Calculated properties

MgZn4O5 [I-4] by DFT-PBEsol => average volume per atom 12 Å3/atom
BiSbTe3 [P2/m] by PBE+D3(BJ) => average volume per atom 33 Å3/atom
W2V2S5Te3 [Cm] by PBE+D3(BJ) => near-Fermi-level density of states (DOS, window half-width ≈ 0.4 eV) 0.472 states/eV per atom
(010)-oriented PdNiSi₂ surface [Pmc2₁, no. 26], 17.8 Å slab by DFT-PBEsol (remark: doubtful: it includes the strain energy of another functional's geometry) => surface energy σ 2.0 J m⁻²
(100)-oriented Nb₃B₂ surface [P4/mbm, no. 127], 9.3 Å slab by MACE-MPA-0 (machine-learned potential) => surface energy σ 2.7 J m⁻²
TiSn₃Se₈ [P3̄m1, no. 164], In_Sn (site 2 of 2), substitution level 1/9 by DFT-PBE (remark: doubtful: it includes the strain energy of another functional's geometry) => substitution energy 0.5 eV
(010)-oriented GaAl₃N₄ surface [Cm, no. 8], 7.9 Å slab by PET-OMAD-S (machine-learned potential) => surface energy σ 2.2 J m⁻²
chalcopyrite silver gallium diselenide [I4̄2d, no. 122] by SevenNet-0 (machine-learned potential) => average volume per atom 26 Å3/atom; vs lab value: volume 24.42 Å³/atom (diffraction)
(001)-oriented elemental silicon surface, 5.4 Å layer with hydrogen surface passivation by DFT (r2SCAN) => ionization potential (IP) 5.6 eV
kotoite (Mg₃B₂O₆) by DFT-PBEsol => ΔHf -2.8 eV atom⁻¹
FeCoTi₂ [Fm3̄m, no. 225] by PET-OMat-S (machine-learned potential) => compression modulus 164 GPa
CdZnSeTe [P3m1], (11-20) surface, 8.5 Å film by DFT-PBEsol => mean nearest-neighbour distance 2.522 angstrom, z_max − z_min of the slab's atomic positions 7.449 angstrom, shortest interatomic distance 2.396 angstrom